Calculated properties

compound  symmetry  case  method  remark  result  experiment
Cd2Zn2S3Se  P3m1  +0.5% biaxial strain in the (0001) plane  r²SCAN+rVV10  -  energy relative to the unstrained cell 0.399 meV/atom; mean in-plane stress, positive in tension 0.552 GPa  -
infinite-layer CuCaO2  -  -  WC  -  density of states within about 0.2 eV of the Fermi level 0.180 states/eV per atom; mean Fermi velocity 6.558 10⁵ m/s; shear modulus (Hill average) 75.21 GPa; Young's modulus (Hill average) 190.6 GPa; elastic constant C11 331.0 GPa; elastic constant C12 160.8 GPa  -
NiMgO2  No. 156  on the lattice of FeNiO2  DFT-PBE  -  mean distance to the nearest neighbour 2.123 Å; mean distance from the Mg site to its 6 nearest neighbours 2.123 Å  -
β-PtI2  No. 14  +4.5% shear strain between [100] and [010]  rev-vdW-DF2  -  energy relative to the unstrained cell 3.724 meV/atom; shear stress 0.829 GPa  -
rocksalt NaF  -  -1% biaxial strain in the (001) plane  DFT (r2SCAN)  -  energy relative to the unstrained cell 1.382 meV/atom; mean in-plane stress, positive in tension -1.649 GPa  -
PtSi  No. 225  -  DFT-PBE  -  density of states within about 0.2 eV of the Fermi level 0.429 states/eV per atom; mean Fermi velocity 9.271 10⁵ m/s; shear modulus (Hill average) 26.81 GPa; Young's modulus (Hill average) 76.30 GPa; energy relative to the Pnma structure 338.0 meV/atom; Poisson's ratio (Hill average) 0.423  -
ε-W2C  -  -1.5% biaxial strain in the (0001) plane  DFT-PBEsol  -  volume 12.2 Å³ per atom  -
Co3Fe  No. 65  -  BLYP  -  calculated band gap 0.00 eV  -
MgLi  No. 123  on the lattice of LiBi  DFT-PBE  -  resistivity times mean free path, ρλ (along c) 11.58 10⁻¹⁶ Ω m²  -
Pd4FeDy  No. 187  on the lattice of DyFeNi4  LAK  -  magnetic moment 1.39 μB per atom  -
Zn2Sn3CdO6  No. 99  -  hybrid DFT (HSE06)  -  calculated smallest direct gap 1.721 eV  -
Mg2Zn  R32  -  PW91  -  density of states within about 0.2 eV of the Fermi level 0.322 states/eV per atom  -
Ti2PbSrO6  No. 123  -1% biaxial strain in the (001) plane  DFT (r2SCAN)  doubtful  electron effective mass 0.66 electron masses  -
ordered Mg1.5Zn0.5GeO4  No. 166  -  mBJ  doubtful  hole mass (harmonic mean over directions) 1.721 m_e  -
BN  No. 42  -2.4% biaxial strain in the (010) plane  rev-vdW-DF2  -  lowest optical phonon at the zone centre (negative if imaginary) 727.5 cm⁻¹  -
Au  -  -  DFT-PBE  -  volume 18.0 Å³ per atom  volume 16.96 Å³/atom (diffraction)
LaNdSe6  -  atomically thin sheet  DFT-PBEsol  -  magnetic moment 0.36 μB per atom  -
Al2GaN3  No. 8  -  DFT-PBEsol  doubtful: it includes the strain energy of another functional's geometry  formation energy -1.14 eV per atom  -
Si  P63/mmc  -  PET-OMAD-S (machine-learned potential)  without LO-TO splitting  highest zone-center phonon 260 cm⁻¹  Si (diamond cubic, Fd-3m): highest zone-centre phonon 520 cm⁻¹ (single crystal, micro-Raman)
WHfN  No. 157  -  DFT (LDA)  -  density of states within about 0.2 eV of the Fermi level 0.293 states/eV per atom  -
FeSbSe4  No. 187  -  DFT-PBE  -  density of states within about 0.2 eV of the Fermi level 0.575 states/eV per atom; spin polarisation near the Fermi level -23.40 %; largest spin moment on one atom 2.000 μB  -
zincblende ZnS  -  -  DFT-PBEsol  -  formation energy -0.82 eV per atom  formation enthalpy -206 kJ/mol (298 K, thermochemical tables)
Tl3FeY10  No. 194  -  DFT-PBE  -  lattice constant a 9.790 Å; lattice constant c 9.662 Å  -
Al2AsSb  R3m  -  DFT-PBE  without LO-TO splitting  highest zone-center phonon 347 cm⁻¹  -
Mg4GeBr4  No. 215  -  DFT-PBEsol  doubtful  mean electronic relative permittivity 8.145; long-wavelength refractive index (mean over directions) 2.854  -
ordered In0.75Ga0.25Te0.5Se0.5  -  atomically thin sheet  PBE+D3  doubtful  electron affinity 4.27 eV  -
InBSF4  No. 216  -  PET-MAD-S 1.6 (machine-learned potential)  -  volume 12.6 Å³ per atom  -
NbTi3Si8  No. 38  -  DFT (LDA)  -  volume 13.8 Å³ per atom  -
ilmenite-type ZnSnO3  R-3  +2% biaxial strain in the (0001) plane  DFT-PBEsol  -  lowest optical phonon at the zone centre (negative if imaginary) 106.1 cm⁻¹  -
AlScTe2H2  No. 25  at 16 GPa  DFT (r2SCAN)  -  density of states within about 0.2 eV of the Fermi level 0.171 states/eV per atom  -
ordered In0.75Al0.25Sb  No. 8  Cm order with 38% unlike pairs  PET-OMAD-S (machine-learned potential)  -  formation energy -0.08 eV per atom  -
alpha-Si3N4  -  -2.25% biaxial strain in the (0001) plane  HSE06@PBE  -  calculated smallest direct gap 6.621 eV  unstrained Si3N4 (P31c): optical gap 5.6 eV (powder, diffuse reflectance edge)